First-principles data

ZrWCoSi2 (space group I-4m2), (100) surface, 3.7 Å film / BEEF-vdW (remark: doubtful: it includes the strain energy of another functional's geometry) / γ$_{surf}$ 2.09 J m⁻²
MnFeCo$_2$Ni$_4$ (space group C2/m) / BEEF-vdW / density of states within about 0.4 eV of the Fermi energy 1.044 states/eV per atom / spin polarization near the Fermi level -22.21 % / largest local magnetic moment (spin contribution) 2.960 Bohr magnetons
CaSnCd$_2$O$_4$ (space group Pmm2) / SOGGA (remark: doubtful: it relaxed to a cell whose proportions differ from the given one's by over 8%) / ω$_{max}$(Γ) of the simulation cell 512.3 cm-1
WRhPt14 (space group P4/mmm), neutral Pt vacancy (site 1 of 5), 32-atom cell, from the pure elements / rMS-RPBEl (remark: doubtful: it includes the strain energy of another functional's geometry) / formation enthalpy 1.13 eV
BaZn$_2$ (space group Imma), (110) face, 4.2 Å film / HSE06 hybrid DFT (remark: doubtful: it includes the strain energy of another functional's geometry) / γ$_{surf}$ 0.48 J m⁻²
NaLiZnO$_2$ (space group C2/m), (100) face, 21.1 Å film / DFT (PBEsol) / conduction band minimum below the vacuum level 2.34 eV
In3Ga2P2As3 (space group Cm), (010) surface, 4.1 Å film / DFT (PBEsol) / IP 5.26 eV
Ti$_2$Ni$_3$Cu (space group P$\bar{3}$m1), (11$\bar{2}$0) face, 8.3 Å film / HSE06 hybrid DFT / calculated energy band gap 0.00 eV
barium carbonate (space group Ama2), K substitutional on Ba, 25% K / DFT (PBEsol) (remark: doubtful) / unit-cell edge length a 9.219 angstrom
BaAlGe (space group P-6m2), neutral Ge-on-Al antisite, 24-atom cell, from the pure elements / AM05 (remark: doubtful: it includes the strain energy of another functional's geometry) / formation enthalpy -0.13 eV
CdZn$_2$S$_3$ (space group Imm2), (100) face, 7.7 Å film / HISS / calculated min. direct gap 3.693 eV
Cd2Hg3S3Se2 (space group Imm2) / Stillinger-Weber (force field) (remark: without LO-TO splitting) / ω$_{max}$(Γ) 355 cm-1
α-Si3N4 (space group P31c), In substituting for Si (site 2 of 2), 1 in 12 / TASK / total spin moment per cell 1 Bohr magnetons / largest local magnetic moment (spin contribution) 0.223 Bohr magnetons
Ni$_2$AuInSb (space group P3m1), Sn substitutional on Sb, 1 in 6 / BEEF-vdW / substitution energy -0.13 eV
In$_2$GaAl$_3$As$_6$ (space group P1), Tl substitutional on Ga, 1 in 4 / BEEF-vdW / calculated largest energy gap near the Fermi level 0.664 eV / calculated energy gap between occupied and unoccupied states 0.664 eV
LaFeF6 (space group Fm-3m), (001) surface, 8.5 Å film / HSE06 hybrid DFT / γ$_{surf}$ 0.47 J m⁻²
SrCu2In5 (space group C2/m), (001) surface, 12.1 Å film / r2SCAN meta-GGA / density of states within about 0.2 eV of the Fermi energy 0.384 states/eV per atom
SrYPt$_2$P$_2$ (space group P$\bar{3}$m1) / r2SCAN meta-GGA / unit-cell edge length a 4.115 angstrom / c-axis lattice parameter 8.382 angstrom / density ρ 8.491 g/cc / average nearest-neighbour interatomic distance 2.635 angstrom / minimum interatomic distance 2.377 angstrom
Ag3Cu (space group P-6m2), Zn substituting for Cu, 1 in 9 / r2SCAN meta-GGA / substitution energy -0.45 eV
Bi$_2$Se$_2$Te (space group R3m), nanosheet, 2 layers / HSE06+D3 / calculated min. direct gap 0.887 eV [experiment: bulk Bi2Se2Te (alloy, R-3m): band gap = 0.25 eV (ARPES at 10-80 K)]
Y$_2$NiSi$_2$, slab cut parallel to the (001) plane, about 9 Å thick (on the ordered crystal's own axes), with Lu for the outermost Y / DFT (PBEsol) / density of states within about 0.2 eV of the Fermi energy 0.506 states/eV per atom
LiAgHgSnS3Te (space group P1) / SG4 / energy relative to the composition-weighted average of Ag$_2$HgSnS$_3$Te and Li$_2$HgSnS$_3$Te in their Cm forms -2.238 meV/atom
BaPdNiZn (space group R3m), (11$\bar{2}$0) face, 6.5 Å film / SevenNet-0 (machine-learned potential) / γ$_{surf}$ 0.74 J m⁻²
SbSeCl, I substitutional on Se in a sheet, 1 in 10 / DFT (PBEsol) (remark: doubtful) / substitution energy 0.36 eV
Ag2Al2STe3 (space group C2) / PET-OMAD-S (machine-learned potential) / elastic Debye temperature θ$_D$ 202.6 K
Sc$_3$AsSe$_2$ (space group C2/m) / r2SCAN meta-GGA / atomic volume 20.6 A^3/atom
Ruddlesden-Popper Ba$_2$ZrO$_4$, Ca substitutional on Zr, 1 in 5 / TM / total spin moment per cell 2 Bohr magnetons / largest local magnetic moment (spin contribution) 0.295 Bohr magnetons
Ru$_3$Pt$_2$Ni (space group Cm), (010) face, 6.8 Å film / DFT (PBEsol) / γ$_{surf}$ 3.01 J m⁻²
Bi$_2$Te$_2$Se (space group P2$_1$/m), (010) face, 10.8 Å film / HSE12s (remark: doubtful: the cell's symmetry or starting geometry may have kept it from a lower structure) / calculated energy band gap 0.68 eV [experiment: bulk Bi2Te2Se (R-3m): band gap = 0.3 eV]
Co3Ag2Al (space group C2/m), (100) surface, 4.1 Å film / SOGGA / work function 4.21 eV
Hf$_4$Zr$_3$C$_7$ (space group R$\bar{3}$m), neutral Zr monovacancy (site 1 of 2), 42-atom cell / DFT (PBEsol) / density of states within about 0.4 eV of the Fermi energy 0.276 states/eV per atom
Mg$_2$Hf$_2$Ti (space group I4/mmm), (110) face, 4.2 Å film / DFT (PBEsol) / work function 3.64 eV